First-principles data

* W2SSe3 (P3m1), -0.5% uniaxial strain along [1-100]: HSE06@PBE computed band-gap energy 1.2 eV
* hexagonal Ti3TaNb2C6 (P-6m2): optB88-vdW computed band-gap energy 0.0 eV
* orthorhombic tridymite (SiO2) (C2221), +3.38% shear strain between [001] and [010]: PBE0@PBE computed band-gap energy 8.0 eV [measured: unstrained SiO2 (amorphous, fused silica): band gap = 9.0 eV (298 K)]
* trigonal InAl2P3 (P3m1): r²SCAN computed band-gap energy 1.7 eV
* orthorhombic TiSiO4 (Cmmm): PBE computed band-gap energy 1.1 eV
* tetragonal ordered Ge0.25Si0.75 (P-4m2): SCAN computed band-gap energy 0.6 eV
* MoReSe4, 2D sheet: LDA computed band-gap energy 0.0 eV
* monoclinic InTe (C2/m), at 1.5 GPa: r2SCAN+D3(BJ) computed band-gap energy 0.0 eV [measured: InTe (I4/mcm) at ambient pressure: band gap = 0.22 eV (polycrystal, optical absorption)]
* hexagonal Hf2P (P-62m), +3% biaxial strain in the (0001) plane: MS2 computed band-gap energy 0.0 eV
* trigonal ordered Sn0.25Si0.75O2 (P3), -1.5% biaxial strain in the (0001) plane: HSE06@PBE computed band-gap energy 5.3 eV
* 1T-CrTe2: PBE computed band-gap energy 0.0 eV
* tetragonal ordered Sn0.5Ge0.5N (I-42d): LAK computed band-gap energy 0.3 eV